| formula | symmetry | system | observed | method | remark | calculated band gap [eV] |
|---|---|---|---|---|---|---|
| CdI2-type CaI₂ | - | freestanding sheet, 1 layer | bulk CaI2 (P-3m1): band gap 6.0 eV | HSE06+D3 | - | 5.1 |
| Ag3SbO4 | P4122 | - | - | r²SCAN | - | 0.3 |
| WCr | - | thin film exposing the (001) face, about 13 Å thick ({110} on the underlying cubic axes), with V for the outermost Cr | - | HSE06 | - | 0.0 |
| tetragonal VMoN | P4/nmm | - | - | PBEsol | - | 0.0 |
| Ca2CdAg | P4/mmm | - | - | PBEsol | - | 0.0 |
| monoclinic NbMoW₁₂Al₂ | C2/m | - | - | r2SCAN+SOC | - | 0.0 |
| hexagonal ThPtAl | P6̄2m | (101̄0) slab, 6.2 Å film | - | HSE06 | - | 0.0 |
| corundum-type Ga₂O₃ | - | (0001) slab, 4.5 Å film | bulk Ga2O3 (α, corundum, R-3c): band gap 5.1 eV | HSE06@PBE | - | 4.0 |
| monoclinic ordered WS₁.₅Se₀.₅ | Pc | freestanding sheet, 1 layer | - | rVV10 | - | 1.7 |
| monoclinic ordered In₀.₄Al₀.₆P₀.₄As₀.₆ | C2 | - | - | TM | - | 1.5 |
| ScCuSe2 | C2/m | (001) surface, 11.7 Å film | - | r²SCAN | - | 1.0 |
| tetragonal ordered In₀.₈Al₀.₂Sb | I4̄m2 | (100) slab, 4.6 Å film | - | HISS | - | 1.8 |
| hexagonal Ti₄SiC₂As | P6̄m2 | (112̄0) slab, 4.6 Å film | - | r²SCAN | - | 0.0 |
| hexagonal NiCu₃ | P6̄m2 | (112̄0) slab, 6.2 Å film | bulk Cu0.75Ni0.25 (alloy, Fm-3m): band gap 0 eV (metallic, no gap) | HSE06 | - | 0.0 |
| triclinic V₂Ti₂O₇ | P1̄ | (010) slab, 5.0 Å film | - | HSEsol | - | 2.7 |
| tetragonal LuCo₂Ge₂ | I4/mmm | - | - | HISS | - | 0.0 |
| rutile TiO₂ | P4₂/mnm | (110) slab, 9.8 Å film | bulk TiO2 (rutile, P42/mnm): band gap 3.0 eV (direct) | HSE06 | - | 2.8 |
| monoclinic ordered Cd₀.₇₅Zn₀.₂₅Se₀.₇₅Te₀.₂₅ | Cm | (010) slab, 10.7 Å film | - | PBEsol | - | 1.4 |
| rhombohedral AgGaTe₂ | R3m | (112̄0) slab, 11.1 Å film | bulk AgGaTe2 (chalcopyrite, I-42d): band gap 1.32 eV (direct) | r2SCAN+SOC | - | 0.4 |
| hexagonal Sc₃Ru₃Ge₂Si | P6̄2m | (101̄0) slab, 6.0 Å film | - | PBEsol+DMFT | - | 0.0 |
| Sr2Nb2O7 | C2/m | (110) surface, 11.2 Å film | bulk Sr2Nb2O7 (phase not stated): band gap 3.9 eV (indirect, with tail to 3.4 eV, photoelectrolysis quantum efficiency) | HSE06 | - | 5.7 |
| hexagonal CoS | - | (101̄0) slab, 5.7 Å film | - | PBEsol+DMFT | - | 0.0 |
| monoclinic BiSBr | P2₁/m | freestanding sheet, 1 layer | bulk BiSBr (Pnma): band gap 1.95 eV (experimental value quoted from Springer Materials) | HSE06+D3 | - | 2.4 |
| trigonal Cs₃ClBr₂ | P3̄m1 | (101̄0) slab, 4.3 Å film | - | HSE06 | - | 4.4 |
| TiPt8 | - | (100) film, about 8 Å thick, with Rh for the outermost Pt | - | HSE06 | - | 0.0 |
| monoclinic Pb₃Sn₃TeSe₅ | Cm | - | - | r²SCAN | doubtful: the gap is so narrow that the bands may be crossed or inverted | 0.0 |
| tetragonal ordered LiBr₀.₅I₀.₅ | I4̄2d | (110) slab, 4.3 Å film | - | r²SCAN | - | 5.5 |
| MnIr3Al2 | P-3m1 | - | - | PBEsol | - | 0.0 |
| monoclinic ordered In₀.₂Ga₀.₆Al₀.₂Sb | Cm | (010) slab, 4.4 Å film | - | PBEsol | - | 1.0 |
| KOsOBr4 | C2/m | sheet, 2 layers | - | HSE06+D3(BJ) | - | 0.0 |
| trigonal AgInP₂Se₆ | P3̄1c | freestanding sheet, 4 layers | - | r2SCAN+rVV10 | - | 1.1 |
| orthorhombic Ti₅VGa₆ | Immm | (001) slab, 11.7 Å film | - | HSE06 | - | 0.0 |